Simulation summary

HSE run on Sn4SSe3 (R-3m), -3.6% uniaxial strain along [1-100] finished: calculated bandgap = 0.00 eV; vs experiment: unstrained Sn4SSe3 (alloy, Pnma): band gap = 0.99 eV (77 K)
r²SCAN run on SnSi3 (P3m1), (0001) biaxial strain, ε = -0.75% finished: perpendicular strain ε⊥ along the (0001) normal = 0.240 %
TM run on CdGa3 (P4/mmm) finished: formation energy per atom = 0.04 eV per atom
GGA-PBEsol run on MgCd3Zn3Se7 (R3m) finished: θD from elastic constants = 218.3 K
GFN1-xTB (tight binding) run on Pb4STe3 (C2/m), uniaxially strained by -1.5% along [010] finished: E_strain = 1.077 meV/atom, axial stress under uniaxial loading (tensile positive) = -0.825 GPa
MS2 run on LiAgAl2Te4 (I-4) (remark: doubtful: it includes the strain energy of another functional's geometry) finished: formation energy per atom = -0.57 eV per atom
GGA-PBEsol run on atokite (Pd3Sn), (110) biaxial strain, ε = +1% (remark: without LO-TO splitting) finished: highest phonon wavenumber at q = 0 (without LO–TO splitting) = 207 cm⁻¹
r²SCAN run on Mg2AgInSe4 (I-42m) finished: harmonic mean of the directional hole effective masses = 0.447 m_e
GGA-PBEsol run on Y3Lu3WO12 (R3) finished: Hill shear modulus = 70.86 GPa, aggregate Young's modulus Y (VRH) = 184.8 GPa, maximum zone-centre phonon frequency ω_max of the modelled cell = 786.3 cm⁻¹, ΔE_mix vs. R-3 Y6WO12 and R-3 Lu6WO12 = 1.453 meV/atom, Poisson's ratio (Voigt–Reuss–Hill average) = 0.304, polycrystalline P-wave velocity = 5.650 km s⁻¹
GGA-PBEsol run on wurtzite AlAs (P6_3mc), uniaxially strained by +1.2% along [0001] finished: softest optical mode frequency at q = 0 (negative if unstable) = 68.66 cm⁻¹, κl,avg (300 K) = 60.10 W m⁻¹ K⁻¹, lattice thermal conductivity κ⊥ (normal to c) at 300 K = 59.87 W m⁻¹ K⁻¹, c-axis component of the lattice thermal conductivity tensor at 300 K = 60.55 W m⁻¹ K⁻¹, isotopically pure lattice thermal conductivity κ_pure at 300 K, averaged over x, y and z = 60.10 W m⁻¹ K⁻¹; vs experiment: unstrained AlAs (F-43m): thermal conductivity = 0.91 W/(cm K), thermal conductivity = 91 W/(m K) (300 K, handbook value); unstrained AlAs (zincblende, F-43m): thermal conductivity = 0.91 W/(cm K) (300 K)
GGA-PBEsol run on LaRhGe (P-6m2), at the lattice parameters of LaNiGe finished: ρλ figure of merit for basal-plane transport = 11.46 10⁻¹⁶ Ω m², ρλ product along [001] = 12.99 10⁻¹⁶ Ω m²
LDA run on Ti3AlC (Pm-3m) finished: softest optical mode frequency at q = 0 (negative if unstable) = 225.9 cm⁻¹
PET-MAD-S 1.6 (machine-learned potential) run on Ba4GeP (P4/mmm) finished: mean atomic volume = 39.9 Å³ per atom
GGA-PBEsol run on half-Heusler TiIrSb (F-43m) finished: harmonic mean of the directional hole effective masses = 0.576 m_e, Hill shear modulus = 67.96 GPa, aggregate Young's modulus Y (VRH) = 180.3 GPa, elastic stiffness constant C11 = 254.5 GPa, elastic stiffness constant C12 = 132.9 GPa
GGA-PBEsol run on SrCuBiSe3 (P2_1/m) (remark: doubtful) finished: εs = 27.7
LDA run on BaCd2O3 (P-3m1) finished: me* = 0.23 m_e